Crystal & Space group & System & Method & Remark & Result & experiment \\
\hline
MgGeO3 & Cm & Ga substituting for Ge (6-fold site), 1 in 6 & PBEsol & doubtful & total magnetic moment per cell 0.999 Bohr magnetons; maximum spin magnetic moment on a single atom 0.245 Bohr magnetons & - \\
Pd3Pt3Ga2 & Fmmm & - & vdW-DF-C09 & doubtful: it includes the strain energy of another functional's geometry & mixing energy relative to Pt$_3$Ga and Pd$_3$Ga in the Pm-3m structure -1.428 meV/atom & - \\
CoPd & P-6m2 & (11-20) surface, 5.3 Å film & PBEsol & - & magnetization M 1.15 μ_B/atom & - \\
(110) B2 FeRh surface & - & 10.6 Å thick layer & PBE & - & work function Φ 4.78 eV & - \\
C3 Si1 & P3m1, trigonal & - & r2SCAN & - & lattice parameter along the a axis 2.819 angstrom; unit-cell parameter c 4.710 angstrom & - \\
Cs2 F1 I1 & P4/mbm, tetragonal & - & PBEsol & - & cell volume per atom 39.2 Å³/atom & - \\
NbP & I41md & - & HSE06 & doubtful: the step to a band edge, which was taken from another method's bands, may not hold here & theoretical E$_{gap}$ 0.00 eV & band gap = 0 eV (non-centrosymmetric tetragonal, metallic, no gap) \\
ordered WS$_{1.5}$Se$_{0.5}$ & Pm, monoclinic & 2D form, 1 layer thick & HSE06@PBE & - & electron affinity 3.41 eV & - \\